Formula  Symmetry  Case  Method  Remark  Result  expt.
VRh3Ga2  P4/mmm  (110) surface, 8.0 Å film  PBEsol  -  theoretical E_gap 0.00 eV  -
monoclinic LaY₅C₃Se₃  No. 8  -  HSE06  -  mean atomic volume 20.8 Å³ per atom  -
monoclinic Na₂Tl₃Br₅  No. 12  -  PBEsol  -  mean atomic volume 31.5 Å³ per atom  -
Ba6S5Te  C2/m  P substituting for Te, 1 in 4  SOGGA11-X  -  theoretical widest band gap in the vicinity of the Fermi level 3.039 eV; theoretical energy gap between occupied and unoccupied states 3.039 eV; total spin moment per cell 1 Bohr magnetons  -
beta2-Na₂ThF₆  -  (101̄0) face, 10.4 Å film  PET-MAD-S 1.6+D3(BJ) (machine-learned potential)  -  E_surf 0.49 J/m2  -
trigonal YNiIn  No. 157  -  PBEsol  -  average DOS within approximately ±0.4 eV of the Fermi level 0.712 states/eV per atom  -
tetragonal SrY₃Zn₄  No. 123  La at the Sr position, 1 in 4  PBEsol  -  average DOS within approximately ±0.4 eV of the Fermi level 0.844 states/eV per atom  -
monoclinic Fe₂Pd₅  No. 15  (001) face, 7.0 Å film  PBEsol  -  average DOS within approximately ±0.2 eV of the Fermi level 0.893 states/eV per atom; spin polarization around the Fermi energy -57.91 %  -
Ba2AuN  R3m  -  PBEsol  -  K0 42 GPa  -
orthorhombic TiIrP  No. 62  neutral Ti-on-Ir antisite, 24-atom cell, from the pure elements  BLYP  doubtful: it includes the strain energy of another functional's geometry  formation enthalpy 0.37 eV  -
A15 Nb₃Ir  -  Al at the Ir position, 1 in 8  PET-MAD-S 1.6 (machine-learned potential)  -  energy of substitution 0.85 eV  -
tetragonal Ti₅In₄Al  No. 123  (101) face, 8.7 Å film  r²SCAN+rVV10  -  theoretical E_gap 0.00 eV  -
monoclinic V₈Mo₄Cr  No. 12  (110) face, 7.6 Å film  r²SCAN  -  average DOS within approximately ±0.2 eV of the Fermi level 1.121 states/eV per atom  -
orthorhombic CrSbSe₃  No. 62  Sn at the Sb position, 1 in 8  r²SCAN+rVV10  -  theoretical widest band gap in the vicinity of the Fermi level 0.668 eV; theoretical energy gap between occupied and unoccupied states 0.000 eV  undoped CrSbSe3 (Pnma): band gap = 0.7 eV (polycrystal, resistivity against temperature)
orthorhombic KNaPdSe₂  No. 36  -  PBEsol  -  heat of formation -0.84 eV per atom  -
tetragonal TaMn₄Al₃  No. 123  -  MACE-MPA-0 (machine-learned potential)  -  c44 106.0 GPa; Poisson's ratio (Voigt–Reuss–Hill average) 0.274; polycrystalline longitudinal elastic wave velocity vl 5.615 km s⁻¹; polycrystalline shear wave velocity 3.135 km s⁻¹; Debye temperature from elastic constants 437.1 K  -
trigonal TaNbAgS₄  No. 156  2D sheet, 1 layer  r²SCAN+D3(BJ)  -  cleavage energy 0.49 J/m2  -
tetragonal K₂MnCl₄Br₂  No. 139  (101) face, 5.7 Å film  vdW-DF-C09  -  magnetization M 0.33 μB per atom  -
Pb4S3Se  Cmmm  As substituting for S (site 3 of 3), 1 in 12  PET-OMAD-S (machine-learned potential)  -  energy of substitution 1.35 eV  -
cubic Ni₄AgIn  No. 216  neutral Ag vacancy, 24-atom cell, from the pure elements  PBEsol  not the ground state; doubtful  formation enthalpy 1.19 eV  -
hexagonal Zr₅ZnSn₃  No. 193  In at the Sn position, 1 in 12  HSE06  doubtful: it includes the strain energy of another functional's geometry  energy of substitution 0.87 eV  -
rhombohedral In₃Ga₂As₂Sb₃  No. 160  Ge at the As position (next to 4 In), 1 in 8  HSE06  -  theoretical energy gap between occupied and unoccupied states 0.000 eV  -
monoclinic ZnCd₄Se₂S₃  No. 5  -  mBJ  -  absorption edge at α = 10 μm⁻¹ 3.777 eV; reflectance (589 nm) 16.05 %; index of refraction n for 589 nm light 2.337; imaginary refractive index (589 nm) 0.000; index of refraction n for 193 nm light 2.599; imaginary refractive index (193 nm) 1.583  -
orthorhombic VNbO₄  No. 60  Mg at the vanadium position, 1 in 8  HSE06  -  energy of substitution 0.61 eV  -
monoclinic SrAgBiSe₃  No. 11  (010) face, 10.4 Å film  PBEsol  -  E_surf 0.52 J/m2  -
orthorhombic Zn₂NBr  No. 33  -  HSE06  -  theoretical widest band gap in the vicinity of the Fermi level 3.393 eV; theoretical energy gap between occupied and unoccupied states 3.393 eV  band gap = 3.28 eV
FeB  Cmcm  (100) surface, 5.7 Å film  PBEsol  -  magnetization M 0.71 μB per atom  -
monoclinic Sc₃Se₂S₂  No. 12  (001) face, 12.8 Å film  PBEsol  -  work function Φ 4.43 eV  -
Ta2Mo2S3Se5  P3m1  neutral Ta-on-Mo antisite (site 2 of 2), 36-atom cell, from the pure elements  optB88-vdW  doubtful: it includes the strain energy of another functional's geometry  formation enthalpy -0.29 eV  -
trigonal CoAl  No. 156  (112̄0) face, 5.3 Å film  HSE03  -  theoretical E_gap 0.00 eV  bulk CoAl (Pm-3m): band gap = 0 eV (metallic, no gap)
orthorhombic Ni₂AgCu₅  No. 25  (110) face, 4.2 Å film  r²SCAN  -  mean NN distance 2.448 angstrom; geometric slab thickness excluding atomic radii 2.466 angstrom; smallest interatomic separation 2.337 angstrom  -
epsilon-InSe  P-6m2  B substituting for Se (site 2 of 2), 1 in 16  LDA  -  total spin moment per cell 0.995 Bohr magnetons; largest single-site spin moment (m_max) 0.082 Bohr magnetons  -